Calculated properties

According to vdW-DF-C09, HfSeS (space group P3̄m1, no. 164) has a V/N of 23.0 Å³ per atom.
According to GFN1-xTB (tight binding), zinc-blende Sn₀.₅Ge₀.₅ has a V/N of 28.3 Å³ per atom.
At the DFT-PBEsol level, Ta₂Al₃C₄ (space group P6₃/mmc, no. 194) (+2% [11̄00] uniaxial strain) shows a V/N of 11.2 Å³ per atom.
According to DFT-PBEsol, As₃Ga₂AlN₆ (space group Cm, no. 8) has a V/N of 13.4 Å³ per atom.
According to SevenNet-0 (machine-learned potential), Li2Cu3F6 (space group C2/m) has a V/N of 12.1 Å³ per atom.
According to DFT-PBE, Ba₂SrTi₃O₉ (space group Cmmm, no. 65) (under 10 GPa) has a V/N of 12.2 Å³ per atom.
As measured, Nb3Sn (Pm-3n) at ambient pressure has a volume of 18.49 Å³/atom (diffraction). At the PET-MAD-S 1.6 (machine-learned potential) level, Nb3Sn (space group Pm-3m) (at 6 GPa) shows a V/N of 18.1 Å³ per atom.
According to DFT-PBEsol, Na₃AuO (space group Pm3̄m, no. 221) has a V/N of 18.8 Å³ per atom.
According to DFT-PBEsol, Hf₂Zr₃TiN₆ (space group Cm, no. 8) (biaxially strained by +1.5% in the (001) plane) has a V/N of 11.5 Å³ per atom.
At the DFT-PBE level, Mg₂CrAg₅C₂ (space group P4/mbm, no. 127) shows a V/N of 15.5 Å³ per atom.
Experiment gives SiC (R3m) a volume of 10.34 Å³/atom (diffraction). According to AM05, SiC (space group P-6m2) has a V/N of 8.9 Å³ per atom.
In the lab, CaIrO3 (Cmcm) shows a volume of 11.34 Å³/atom (diffraction). At the DFT-PBEsol level, CaIrO3 (space group Cmcm) shows a V/N of 11.2 Å³ per atom.
At the DFT-PBEsol level, Ga₂PN (space group P4̄m2, no. 115) shows a V/N of 15.4 Å³ per atom.
In experiments on CdTe (F-43m), the volume is 34.01 Å³/atom (diffraction). According to PBE+D3, CdTe (space group P6₄22, no. 181) has a V/N of 30.6 Å³ per atom.
According to DFT-PBE, GeBiSbTe4 (space group P2) (+1.2% biaxial strain in the (001) plane) has a V/N of 34.4 Å³ per atom.
Experiment gives GeO2 (P42/mnm) a volume of 9.23 Å³/atom (diffraction). According to DFT-PBE, rutile GeO2 (space group P42/mnm) has a V/N of 9.7 Å³ per atom.
At the PET-OMat-S (machine-learned potential) level, Mn2SeTe (space group P-6m2) shows a V/N of 21.2 Å³ per atom.
When CsCl (Fm-3m) is measured, the volume is 43.24 Å³/atom (diffraction). According to SevenNet-l3i5 (machine-learned potential), beta-CsCl has a V/N of 44.9 Å³ per atom.
In the lab, unstrained ZrN (Fm-3m) shows a volume of 11.99 Å³/atom (diffraction). At the DFT (LDA) level, ZrN (space group P63/mmc) (+1.5% biaxial strain in the (0001) plane) shows a V/N of 11.8 Å³ per atom.
When HfO2 (P21/c) is measured, the volume is 11.53 Å³/atom (diffraction). According to DFT-PBEsol, anatase HfO₂ (space group I4₁/amd, no. 141) has a V/N of 14.0 Å³ per atom.
In the lab, AgCl (Fm-3m) shows a volume of 21.33 Å³/atom (diffraction). At the DFT-PBE level, rock-salt AgCl (space group Fm-3m) (started as rocksalt) shows a V/N of 22.0 Å³ per atom.
When unstrained Cu2O (Pn-3m) is measured, the volume is 12.96 Å³/atom (diffraction). At the DFT-PBEsol level, Cu2O (space group R-3m) (+1.2% uniaxial strain along [1-100]) shows a V/N of 20.2 Å³ per atom.
Measurements on unstrained In6PtGe2O9 (Fm-3m) find a volume of 14.14 Å³/atom (293 K, diffraction). At the DFT-PBE level, In6PtGe2O9 (space group Fm-3m) (+1.5% biaxial strain in the (001) plane) shows a V/N of 15.0 Å³ per atom.
According to r2SCAN+rVV10, Pb3S2Te (space group I4/mmm) (-0.5% uniaxial strain along [001]) has a V/N of 28.9 Å³ per atom.
According to MACE-MPA-0 (machine-learned potential), Nb6AsP5 (space group Imm2) (+1.6% uniaxial strain along [010]) has a V/N of 16.0 Å³ per atom.
According to PET-OMAD-S (machine-learned potential), InAl2N2As (space group Imm2) has a V/N of 15.2 Å³ per atom.
At the AM05 level, Li₂Au (space group I4/mcm, no. 140) shows a V/N of 17.5 Å³ per atom.
Measurements on unstrained Te (P3121) find a volume of 33.94 Å³/atom (diffraction). At the PBEsol+D3 level, trigonal Te (space group P3121) (-3% biaxial strain in the (0001) plane) shows a V/N of 30.4 Å³ per atom.
According to DFT-r2SCAN, TiSiC₂ (space group P6₃mc, no. 186) has a V/N of 11.7 Å³ per atom.
Experiment gives W (Im-3m) a volume of 15.85 Å³/atom (298 K, diffraction). At the DFT-PBEsol level, W (space group Im3̄m, no. 229) shows a V/N of 15.7 Å³ per atom.
At the CHGNet 0.3.0 (machine-learned potential) level, Nb₂VN₃ (space group Cm, no. 8) (+2% [001] uniaxial strain) shows a V/N of 10.4 Å³ per atom.
In the lab, unstrained VNi3 (I4/mmm) shows a volume of 11.14 Å³/atom (diffraction). At the MEAM (force field) level, D022 VNi₃ (-0.5% [001] uniaxial strain) shows a V/N of 12.0 Å³ per atom.